When W2MoO9 [#65] ((001) plane strained biaxially by +1%) is calculated with PBEsol, the atomic volume is 15 Å^3/atom.
When Ca3Hf3Ge2C2 [P-4m2] is calculated with r2SCAN, the crystallographic density D_x is 6.996 g/cm3, the average nearest-neighbor distance is 2.451 Å, the lattice constant a is 4.606 Å, the lattice parameter c is 9.231 Å and the average Ge-site bond length (12 nearest neighbors) is 3.260 Å.
Measurements on CsBr (Pm-3m) at ambient pressure find a highest zone-centre phonon of 76.39 cm⁻¹ (measured phonon dispersion). We ran PET-MAD-S 1.6 (machine-learned potential) on CsCl-type CsBr [Pm-3m] (at 6 GPa) (remark: without LO-TO splitting) and found that its ω_max(Γ) is 120 1/cm.
We ran PBE+U on GdCdO2Br [#11] and found that its maximum local spin moment is 6.840 μB.
When InAl3O6 [R3] (+2.4% biaxial strain in the (0001) plane, other dimensions held) is calculated with PBEsol, the average nearest-neighbor distance is 1.931 Å, the minimum first-shell distance around In is 2.100 Å and the distance from indium to the furthest atom in its first coordination sphere is 2.306 Å.
We ran vdW-DF-cx on Zn2SnGeO6 [#146] ((0001) plane strained biaxially by +1.6%) and found that its electron effective mass is 0.19 m_0.
We ran r2SCAN on MnFeTe2 [P-3m1] and found that its total magnetic moment per atom is 1.3 μ_B/atom.
When Zn5S3SeTe [#44] ((001) plane strained biaxially by -1.5%) is calculated with r2SCAN, the distance from sulfur to the furthest atom in its first coordination sphere is 2.353 Å and the perpendicular strain ε_⊥ along the (001) normal is 1.730 %.
When gallium(III) phosphide (GaP) [#194] is calculated with r2SCAN, the density of states N(E) averaged over approximately E_F ± 0.2 eV is 0.330 states/eV per atom.
We ran r2SCAN on Mg4As2Te [#187] and found that its ΔH_f is -0.6 eV/atom.
As measured, CuO (C2/c) has a Poisson's ratio of 0.31 (polycrystal, measured elastic data extrapolated to full density). When zinc-blende copper(II) oxide is calculated with r2SCAN, the elastic stiffness coefficient c44 is 35.83 GPa and the Hill-averaged Poisson ratio is 0.444.
Experiment gives unstrained CdS (wurtzite, zincblende) a static permittivity of 8.9 (300 K). We ran PBE on cubic cadmium(II) sulfide [#216] ((001) plane strained biaxially by +1%) (remark: doubtful) and found that its low-frequency dielectric constant is 10.
We ran PBE+D4 on MgInAlO4 [R3m] and found that its calculated band gap is 2.6 eV.
We ran AM05 on LiFe2CuO6 [R32] (remark: not the ground state) and found that its ΔH_f is -1.1 eV/atom.
We ran r²SCAN+rVV10 on ZrMoS4 [#187] and found that its atomic volume is 20 Å^3/atom.
As measured, Hf0.5Zr0.5O2 (ferroelectric orthorhombic, Pca21) has a static permittivity of 40 (film, 10 nm, C-V measurement). When hafnium zirconate (HfZrO4) [#14] is calculated with PBEsol, the low-frequency dielectric constant is 31.